Ge9Si7 in P3m1, +2.4% [0001] uniaxial strain by DFT-PBEsol => volume 21.8 Å³ per atom
S2SeSn6Te3 in C2/m, lattice fixed to that of Pb6S2SeTe3 by hybrid DFT (HSE06) => calculated smallest direct gap 0.343 eV
Au2GeHgS2Te2 in Fmm2 by r²SCAN+rVV10 (remark: doubtful: the gap is so narrow that the bands may be crossed or inverted) => calculated band gap 0.03 eV
spinel magnesium orthosilicate, +1.5% [111] uniaxial strain by DFT (r2SCAN) => volume 9.4 Å³ per atom [measured: unstrained Mg2SiO4 (Fd-3m): volume 9.36 Å³/atom (diffraction)]
CdSe3Te3Zn5 in P3m1 by Stillinger-Weber (force field) => volume 26.3 Å³ per atom
AlGaIn3N5 in Cm by PBE0 => volume 13.4 Å³ per atom
BaMnOP2Ti in Pmmm by DFT-PBEsol => density of states within about 0.2 eV of the Fermi level 0.623 states/eV per atom, spin polarisation near the Fermi level -3.27 %, shear modulus (Hill average) 50.95 GPa, Young's modulus (Hill average) 126.2 GPa, largest spin moment on one atom 2.448 μB, Poisson's ratio (Hill average) 0.238
S5SeSn2Zr in P3m1 by r²SCAN+D3(BJ) => formation energy -0.97 eV per atom
Ga3InP2Sb2 in R3m, applied [11-20]–[1-100] shear of +1.5% by DFT (r2SCAN) => lowest optical phonon at the zone centre (negative if imaginary) 31.66 cm⁻¹
1T-manganese diselenide in P-3m1 by rVV10 => formation energy -0.44 eV per atom [measured: MnSe2 (Pa-3): formation enthalpy -180.5 kJ/mol, or -0.62359 eV/atom (298 K)]
F6HSiTl in P1 by hybrid DFT (HSE06) => calculated band gap 6.75 eV
Ba2O3Sc in Immm, -0.75% [001] uniaxial strain by r²SCAN+SOC => density of states within about 0.2 eV of the Fermi level 0.123 states/eV per atom, energy relative to the unstrained cell 0.435 meV/atom, uniaxial stress, positive in tension -1.019 GPa
zircon-type ScVO4 in I41/amd by hybrid DFT (HSE06) (remark: without LO-TO splitting) => highest zone-center phonon frequency 963 cm⁻¹ [measured: highest zone-centre phonon 914.2 cm⁻¹ (powder, Raman)]
kesterite copper cadmium germanium selenide in I-4 by DFT (LDA) => lowest optical phonon at the zone centre (negative if imaginary) 54.85 cm⁻¹
Hg4S2SeTe in P3m1 by DFT (r2SCAN) => lowest optical phonon at the zone centre (negative if imaginary) 14.66 cm⁻¹
C2GaTa2Zr in P63mc by DFT (r2SCAN) => volume 13.9 Å³ per atom
MoSe8W3 in P-6m2 by r²SCAN+rVV10 => volume 20.7 Å³ per atom
InGa3AlP5 in R3m, on the lattice of InGa3AlAs5 by hybrid DFT (HSE06) => calculated smallest direct gap 1.353 eV
As8Mg3Si4Zn in P1 by DFT (LDA) => mean electron effective mass 0.12 electron masses
SiZn3 in P63/mmc, lattice fixed to that of Cu3Si by DFT-PBEsol => density of states within about 0.2 eV of the Fermi level 0.309 states/eV per atom
Cu2TiZn in F-43m by WC => volume 12.9 Å³ per atom
titanium in P6/mmm, +0.75% [0001] uniaxial strain by PET-MAD-S 1.6 (machine-learned potential) => volume 17.2 Å³ per atom [measured: unstrained Ti (P63/mmc): volume 17.66 Å³/atom (diffraction)]
BaMgSr2 in P4mm by DFT (r2SCAN) => resistivity times mean free path, ρλ (in the basal plane) 27.89 10⁻¹⁶ Ω m², resistivity times mean free path, ρλ (along c) 29.04 10⁻¹⁶ Ω m²
Cl6CsInPb in P312 by MACE-MPA-0 (machine-learned potential) => elastic constant C44 3.85 GPa, Poisson's ratio (Hill average) 0.320, longitudinal speed of sound in a polycrystal 2.176 km/s, transverse speed of sound in a polycrystal 1.120 km/s, elastic Debye temperature 109.4 K
BaBiFSr in P4/nmm by DFT-PBEsol => bulk modulus 29 GPa
B4InN5 in Imm2 by PET-OMAD-S (machine-learned potential) => volume 7.3 Å³ per atom
Cu2O4SnZn in C2/m by r²SCAN-L (remark: doubtful: it includes the strain energy of another functional's geometry) => formation energy -1.24 eV per atom
Al2Cu2PtRhTi2 in P-4m2 by WC (remark: doubtful: it includes the strain energy of another functional's geometry) => formation energy -0.68 eV per atom
Rb3Na2I5 in Immm by M05 => calculated band gap 5.39 eV
Al3AsInP2Sb in Cm by mBJ => mean electron effective mass 0.26 electron masses
Hg2Pb2Se3Te in P3m1 by DFT (LDA) => volume 33.1 Å³ per atom
As2BrO4Sm in P4/mmm by DFT-PBEsol => density of states within about 0.2 eV of the Fermi level 0.646 states/eV per atom, spin polarisation near the Fermi level 98.24 %, largest spin moment on one atom 4.934 μB